First-principles data

MoRe (Pm-3m)
functional: DFT (r2SCAN)
ΔEf: 0.07 eV/atom

germanium antimonide (C2/m, monoclinic)
functional: r2SCAN+rVV10
ΔEf: 0.05 eV/atom

lithium metatantalate (R-3c, rhombohedral)
functional: r2SCAN+rVV10
ΔEf: -2.96 eV/atom
measured: LiTaO3 (rhombohedral, R3c): formation enthalpy -1416 kJ/mol (powder, 298 K, oxide melt solution calorimetry with thermochemical cycle)

Mo2S6Si (P-3m1, trigonal)
functional: optB86b-vdW
ΔEf: -0.84 eV/atom

CdCu2GeS3Te (Cm, monoclinic)
functional: DFT (r2SCAN)
ΔEf: -0.42 eV/atom

Mg3Ti4N7 (C2/m)
functional: DFT (r2SCAN)
ΔEf: -1.62 eV/atom

CGa2Ta4 (Fd-3m, cubic)
functional: DFT (r2SCAN)
ΔEf: -0.45 eV/atom

ZnSi7P2 (I-4m2)
functional: hybrid DFT (HSE06)
ΔEf: -0.12 eV/atom

NaGeNbO5 (Cc)
functional: r2SCAN+rVV10
ΔEf: -2.44 eV/atom

MnPt3O8 (P2/m)
functional: hybrid DFT (HSE06)
ΔEf: -0.76 eV/atom

Ti6NbN7 (R-3)
functional: DFT (r2SCAN)
ΔEf: -1.84 eV/atom

Ir4Ge3Sb6Te3 (R-3)
functional: DFT (r2SCAN)
ΔEf: -0.39 eV/atom

V3MoN4 (P63/mmc)
functional: DFT (r2SCAN)
ΔEf: -1.11 eV/atom

CF8S (Cmc2_1, orthorhombic)
functional: HSE06+D3
ΔEf: -1.85 eV/atom

Br4In3 (Pm-3m, cubic)
functional: r2SCAN+rVV10
ΔEf: -0.67 eV/atom

Cr5C4N (Amm2)
functional: DFT (PBEsol)
ΔEf: -0.29 eV/atom

HLi2 (Pbcn, orthorhombic)
functional: r2SCAN+rVV10
ΔEf: -0.18 eV/atom

Ba4MnNb3O12 (Im-3m)
functional: DFT (r2SCAN)
ΔEf: -3.06 eV/atom

Al4O2(BO4)(BO3) (Cmc21)
functional: hybrid DFT (HSE06)
ΔEf: -2.92 eV/atom
measured: Al4O2(BO4)(BO3) (orthorhombic): formation enthalpy -4690.7 kJ/mol (298 K)

Cu3Ga3Hg2Si4Te16 (P-4, tetragonal)
functional: hybrid DFT (HSE06)
ΔEf: -0.25 eV/atom

BaMgO6Te2 (Pa-3, cubic)
functional: DFT (r2SCAN)
ΔEf: -1.86 eV/atom

SbICl2 (P21/m)
functional: HSE06+D3
ΔEf: -0.75 eV/atom

Bi3SbS6 (Pc)
functional: r2SCAN+rVV10
ΔEf: -0.34 eV/atom

V3B7 (C2/m)
functional: DFT (r2SCAN)
ΔEf: -0.67 eV/atom